Computed values

MoP (#225) by LDA (VWN) => density of electronic states g(E) within roughly 0.2 eV on either side of the Fermi level 1.192 states/eV per atom, average band velocity magnitude at EF 3.894 10⁵ m/s
TiCu3O4 (P2/m), at 3 GPa by DFT-PBEsol => computed band gap Eg 0.00 eV [experimental value: TiCu3O4 (phase not stated) at ambient pressure: optical gap = 2.15 eV (powder, Tauc plot with exponent 1/2, UV-Vis DRS Tauc plot)]
In3As2Sb (Imm2) by PET-OMat-S (machine-learned potential) => formation energy from the elements -0.18 eV per atom
Bi3Ba4NaO (#140), ε_[001] = +2%, uniaxial by DFT-PBEsol => total energy per atom referenced to zero strain 1.639 meV per atom, uniaxial tensile stress (negative in compression) 0.774 GPa
NiPt2TiSi4 (#6), (010)-plane biaxial strain: +1% by PET-OMat-S (machine-learned potential) => V/N 14.8 Å3/atom
SnS, nanosheet, under an in-plane biaxial strain of +1.5% by HSE06@PBE => electron affinity (EA) 2.91 eV
B2S2Te (#109) by DFT-PBE => electron effective mass m* 0.95 m0
A15 V3Ge (#223), (001)-plane biaxial strain: -1.5% by DFT-r2SCAN => density of electronic states g(E) within roughly 0.2 eV on either side of the Fermi level 1.268 states/eV per atom, total energy per atom referenced to zero strain 4.850 meV per atom, half-trace of the in-plane stress tensor (compression negative) -4.786 GPa
Mn2LaGe2 (#139), +2.25% shear deformation between [001] and [100] by PET-OMat-S (machine-learned potential) => total energy per atom referenced to zero strain 2.158 meV per atom, shear stress component 1.664 GPa
Ti2HfSr3O9 (#123), ε_[001] = +1.2%, uniaxial by DFT-r2SCAN => ⟨ε⊥⟩ -0.248 %
Nb2LiKO6 (#155), under 4 GPa by DFT-PBEsol => V/N 11.6 Å3/atom
A15 RhV3 by optB86b-vdW (remark: doubtful) => density of electronic states g(E) within roughly 0.2 eV on either side of the Fermi level 0.803 states/eV per atom
CuF2 (#61), ε_[100] = +0.5%, uniaxial by HSEsol => magnetic moment per atom 0.00 μB/atom
MnSbS3 (#148), (0001)-plane biaxial strain: -2.4%, cell clamped out of plane by rVV10 => magnetic moment per atom 0.00 μB/atom
NbN (Fm-3m), on the lattice of ZrN by DFT-PBEsol => electronic DOS g(EF) 0.568 states/eV per atom, G_Hill 93.11 GPa, Hill Young's modulus EH 240.7 GPa, C11 384.5 GPa, C12 97.36 GPa, C44 69.19 GPa [experimental value: unstrained NbN (Fm-3m): shear modulus = 165 GPa (Voigt average of elastic constants measured by neutron scattering), Young's modulus = 400 GPa (sound velocity), C11 = 608 GPa (295 K, neutron scattering), C12 = 134 GPa (295 K, neutron scattering), C44 = 117 GPa (295 K, neutron scattering)]
SbVSe4, sheet, -0.8% uniaxial strain in its plane, at right angles to a shortest lattice vector by DFT-PBEsol => density of electronic states g(E) within roughly 0.2 eV on either side of the Fermi level 0.508 states/eV per atom, highest spin moment of any atom 0.220 μB, total energy per atom referenced to zero strain 0.181 meV per atom, uniaxial stress (tension positive) -0.403 N/m